{"formula": "CuAlSn2O6", "sg": "R3", "xc": "rigid-ion Morse (force field)", "remark": "without LO-TO splitting", "top zone-centre optical mode [cm-1]": 814}
{"formula": "copper mercury tin telluride (Cu2HgSnTe4)", "sg": "I-42m", "case": "+1.5% shear, axes [110] and [001]", "xc": "DFT-r2SCAN", "remark": "without LO-TO splitting", "top zone-centre optical mode [cm-1]": 187}
{"formula": "cadmium mercury zinc selenide (Cd2HgZnSe4)", "sg": "Amm2", "xc": "DFT-r2SCAN", "remark": "without LO-TO splitting", "top zone-centre optical mode [cm-1]": 193}
{"formula": "HfZrN2O", "sg": "I4mm", "case": "under 6 GPa pressure", "xc": "DFT-r2SCAN", "remark": "without LO-TO splitting", "top zone-centre optical mode [cm-1]": 825}
{"formula": "Y-Au-Pd compound Y2AuPd", "sg": "Fm-3m", "xc": "vdW-DF3-opt2", "remark": "without LO-TO splitting", "top zone-centre optical mode [cm-1]": 165}
{"formula": "ZrSn2S2Se4", "sg": "P3m1", "case": "under uniaxial strain of +2.4% in the [0001] direction, other dimensions fixed", "xc": "MACE-MPA-0+D3(BJ) (machine-learned potential)", "remark": "without LO-TO splitting", "top zone-centre optical mode [cm-1]": 309}
{"formula": "In6AlAs6Sb", "sg": "R3m", "xc": "PET-MAD-S 1.6 (machine-learned potential)", "remark": "without LO-TO splitting", "top zone-centre optical mode [cm-1]": 366}
{"formula": "Sn3GeO8", "sg": "Pmmm", "xc": "DFT-r2SCAN", "remark": "without LO-TO splitting", "top zone-centre optical mode [cm-1]": 824}
{"formula": "α-PbO2", "sg": "Pbcn", "case": "+2.4% shear strain between [001] and [100]", "xc": "DFT-r2SCAN", "remark": "without LO-TO splitting", "top zone-centre optical mode [cm-1]": 624, "observed": "unstrained PbO2 (P42/mnm): highest zone-centre phonon 653 cm⁻¹ (Raman)"}
{"formula": "GaSiO3", "sg": "P-31m", "case": "+0.75% shear, axes [0001] and [11-20]", "xc": "r2SCAN+D4", "remark": "without LO-TO splitting", "top zone-centre optical mode [cm-1]": 834}
{"formula": "Ga5SbAs4", "sg": "I-4", "xc": "GFN1-xTB (tight binding)", "remark": "without LO-TO splitting", "top zone-centre optical mode [cm-1]": 222}
{"formula": "Zr-Au-Ga compound ZrAu2Ga", "sg": "Fm-3m", "xc": "DFT-HSE06", "remark": "without LO-TO splitting", "top zone-centre optical mode [cm-1]": 148}
{"formula": "C15 NbCr2", "sg": "Fd-3m", "case": "ε_[001] = -0.8%, uniaxial", "xc": "DFT-r2SCAN", "remark": "without LO-TO splitting", "top zone-centre optical mode [cm-1]": 409}
{"formula": "thallium cadmium zinc fluoride (Tl2CdZnF6)", "sg": "P4/mmm", "case": "(001)-plane biaxial strain: +1.2%", "xc": "DFT-r2SCAN", "remark": "without LO-TO splitting", "top zone-centre optical mode [cm-1]": 477}
{"formula": "rubidium calcium tantalum oxide (RbCa2TaO5)", "sg": "Immm", "xc": "DFT-r2SCAN", "remark": "without LO-TO splitting", "top zone-centre optical mode [cm-1]": 737}
{"formula": "titanium nickel boride (Ti2NiB2)", "sg": "P4/mbm", "xc": "SevenNet-0 (machine-learned potential)", "remark": "without LO-TO splitting", "top zone-centre optical mode [cm-1]": 849}